Computed values

According to vdW-DF-cx, ThBi3Te (P4/nmm, no. 129) has a volume of 32 Å³/atom.
At the DFT (r2SCAN) level, KCaBO3 (C2/m, no. 12) shows an electronic permittivity of 2.75, a lowest optical vibration of 85 cm⁻¹, a highest vibration at Γ, with the longitudinal shift of 1331 cm⁻¹ and a polar coupling factor 1/ε∞ − 1/ε0 of 0.247.
According to DFT (r2SCAN), NaCu5S3 (P6_322, no. 182) has a volume of 16 Å³/atom.
At the the Bethe-Salpeter equation (on r2SCAN's bands) level, Hg3HfSe2F6 (P-3m1) shows a total oscillator strength of the first bright exciton of 8.22 per nm³, a height of the lowest singlet exciton above the lowest triplet of 400.6 meV, a best-polarised oscillator strength of the first bright exciton of 12.3 per nm³, a binding energy of the lowest singlet exciton by the Bethe-Salpeter equation of 0.510 eV and a height of the first bright exciton above the lowest singlet of 0.000 meV.
At the rev-vdW-DF2 level, thallium lead triiodide (Cmcm, no. 63) shows a volume of 41 Å³/atom. When it is measured, the volume is 40.81 Å³/atom (diffraction).
At the DFT (r2SCAN) level, K3SbO3 (P2_13, no. 198) shows a formation energy of -1.7 eV/atom.
At the hybrid DFT (HSE06) level, Hg2SbF7 (C2/m, no. 12) shows a theoretical band gap of 4.0 eV.
According to DFT (r2SCAN), RbSnCl2F (Cm, no. 8) has a volume of 28 Å³/atom.